Calculated properties

Task: estimate the PBEsol result for Sn6CuPd5 (P-3m1).
Answer: theoretical band-gap energy 0.00 eV

Task: estimate the r2SCAN result for Hf2SrBaO6 (P4/mmm) (shear strain of +2.25% between the [001] and [110] directions).
Answer: theoretical band-gap energy 4.14 eV

Task: estimate the r2SCAN result for NbFeSe4 (P-6m2) (biaxially strained by +2.4% in the (0001) plane, cell otherwise fixed).
Answer: theoretical band-gap energy 0.00 eV

Q: What does HSE06@PBE give for P2O3 (Fd-3m)?
A: The theoretical band-gap energy is 5.45 eV.

Task: estimate the r2SCAN result for Ge6SiO8 (P6_3mc) (same cell size and shape as Sn6SiO8).
Answer: theoretical band-gap energy 3.26 eV

Task: estimate the SCAN result for Li2Ba (P6/mmm) (same cell size and shape as BaAu2).
Answer: theoretical band-gap energy 0.00 eV

Q: What does GLLB-SC give for Ba3SeTe2 (P-6m2)?
A: The theoretical band-gap energy is 3.54 eV.

Task: estimate the r2SCAN result for SnSi5 (P3m1) (biaxially strained by -2.4% in the (0001) plane).
Answer: theoretical band-gap energy 0.00 eV

Q: What does PBE give for η2-CuAl (uniaxial [001] strain of +1.5%)?
A: The theoretical band-gap energy is 0.00 eV.
Experiment gives unstrained CuAl (C2/m) a band gap of 0 eV (metallic, no gap).

Q: What does rSCAN give for SnPbO3 (C2/m)?
A: The theoretical band-gap energy is 1.71 eV.
Experimentally, SnPbO3 (Fd-3m) has a band gap of 2.8 eV (powder, UV-vis diffuse reflectance).

Task: estimate the LDA result for MgSn2O3 (P4/nmm).
Answer: theoretical band-gap energy 1.13 eV

Task: estimate the HSE06@PBE result for AlGaIn2S6 (P-6m2).
Answer: theoretical band-gap energy 1.02 eV

Q: What does LDA give for SiC (Imm2) (same cell size and shape as GeC)?
A: The theoretical band-gap energy is 0.00 eV.
As measured, unstrained SiC (α, P63mc) has a band gap of 3.0 eV (300 K).

Task: estimate the r2SCAN result for CrMo2VN4 (P-6m2) (same cell size and shape as TaMo2CrN4) (remark: doubtful).
Answer: theoretical band-gap energy 0.00 eV

Q: What does LDA give for La2YScO6 (Amm2) (at 15 GPa)?
A: The theoretical band-gap energy is 3.31 eV.

Q: What does PBE0@PBE give for Hf2LaNaO6 (P4/mmm)?
A: The theoretical band-gap energy is 6.07 eV.

Task: estimate the HSE06@PBE result for KI (Cmcm) (same cell size and shape as TlI).
Answer: theoretical band-gap energy 4.68 eV
In the lab, unstrained KI (rocksalt, Fm-3m) shows a band gap of 6.0 eV.

Task: estimate the PBE+U result for ordered Cd0.5Zn0.5S (P3m1) (biaxially strained by -2% in the (11-20) plane).
Answer: theoretical band-gap energy 1.52 eV

Q: What does HSE06 give for Ba2BiTaO6 (R-3) (+1% biaxial strain in the (0001) plane)?
A: The theoretical band-gap energy is 3.63 eV.
As measured, Ba2BiTaO6 (R-3) has a band gap of 3.2 eV (film, 40 nm, optical absorption).

Q: What does SCAN give for HfSiGeO6 (P2)?
A: The theoretical band-gap energy is 4.84 eV.

Q: What does HSEsol give for La3ScO6 (P3m1)?
A: The theoretical band-gap energy is 4.97 eV.

Q: What does GW (G₀W₀@PBE) give for MgO (F-43m)?
A: The theoretical band-gap energy is 5.96 eV.
Experimentally, MgO (phase not stated) has a band gap of 7.8 eV (bulk value, approximate).

Q: What does PBE give for PdMn2 (P-3m1) (remark: doubtful)?
A: The theoretical band-gap energy is 0.00 eV.

Q: What does LDA give for PtHfS4 (P2/m)?
A: The theoretical band-gap energy is 0.54 eV.

Q: What does PBEsol+D3 give for ordered InP0.75As0.25 (Amm2) (uniaxial [001] strain of +1%)?
A: The theoretical band-gap energy is 0.19 eV.

Q: What does HSE03 give for ZrHfBa2O6 (P4/mmm)?
A: The theoretical band-gap energy is 4.57 eV.

Task: estimate the HSE06@PBE result for farringtonite Mg3P2O8 (P2_1/c) (shear strain of +1.5% between the [100] and [010] directions).
Answer: theoretical band-gap energy 6.91 eV

Task: estimate the PBEsol result for IrPt3Si4 (Pm) (+1.5% shear strain between [001] and [010]).
Answer: theoretical band-gap energy 0.00 eV

Task: estimate the WC result for ordered Al0.5Ga0.5N (P3m1).
Answer: theoretical band-gap energy 2.63 eV

Q: What does HSE06@PBE give for Mg2AlGa3O8 (R-3m)?
A: The theoretical band-gap energy is 5.24 eV.

Task: estimate the PBEsol result for MoCo (P-6m2).
Answer: theoretical band-gap energy 0.00 eV

Q: What does GW (G₀W₀@LDA) give for γ-KNO3 (uniaxial [1-100] strain of +3%)?
A: The theoretical band-gap energy is 7.18 eV.